Simulation summary

In the lab, CoPd (Fm-3m) shows a saturation moment per atom of 1.16 μB (extrapolated to 0 K and infinite field, magnetic induction). At the r²SCAN level, CoPd in R-3m shows a net magnetic moment μ of 1.12 μB/atom.
According to r²SCAN, Zr6NiSb2 in P-62m has an ε1 at 633 nm of 4.3 and an imaginary permittivity ε″ at 633 nm of 19.
According to r²SCAN, La2Pd4GaP3 in P-4m2 has a volume-normalized absorption cross section of a small nanosphere in water (400–700 nm) of 19 μm²/μm³ and a volume-normalized absorption cross section of a small nanosphere in water (700–1350 nm) of 8.5 μm²/μm³.
At the r²SCAN+U level, NiTi2(PO4)3 in R-3c shows a Ni 3d PDOS per atom integrated over occupied states of 8.2, a band center ε_3d − E_VBM of occupied Ni states of -5.63 eV, a Ti 3d PDOS per atom integrated over occupied states of 2.0, a band center ε_3d − E_VBM of occupied Ti states of -5.24 eV, a P 3p PDOS per atom integrated over occupied states of 1.0 and a band center ε_3p − E_VBM of occupied P states of -8.01 eV.
At the r²SCAN level, Ca2Zn6Si3 in P-62m shows an ε2 at 3 eV excluding the intraband (Drude) term of 28 and an ε2 at 5 eV excluding the intraband (Drude) term of 7.0.
At the r²SCAN+rVV10 level, vacancy-ordered double perovskite Cs2TiBr6 shows a mean Bader charge on cesium atoms of 0.85 e, a mean Bader charge on titanium atoms of 1.96 e and a mean Bader charge on bromine atoms of -0.61 e.
At the r²SCAN level, Ta3V2B6 in Cmmm shows a second-order elastic constant C11 of 623 GPa, a second-order elastic constant C12 of 130 GPa, a second-order elastic constant C13 of 167 GPa, a second-order elastic constant C22 of 619 GPa, a second-order elastic constant C23 of 160 GPa and a second-order elastic constant C33 of 533 GPa.
Experiment gives C8H9N3S (P21) a volume of 9.56 Å³/atom (113 K, diffraction). At the r²SCAN+rVV10 level, C8H9N3S in P2_1 shows a volume per atom of 9.2 Å^3/atom.
According to r²SCAN, Ti2NiP2 in P63/mmc has a (ρλ)_max (worst transport axis) of 35.9 ×10⁻¹⁶ Ω m².
At the r²SCAN level, SrAu3Al2 in Cmcm shows a Fermi-level density of states of 0.40 per eV per atom.
According to r²SCAN, Rb3TlAc2O6 in C2/m has a formation energy of -2.16 eV atom⁻¹.
At the r²SCAN level, TiV6W in Amm2 shows a log-log slope of magnetic moment versus volume of 4.88 and a bulk modulus of elasticity of 157 GPa.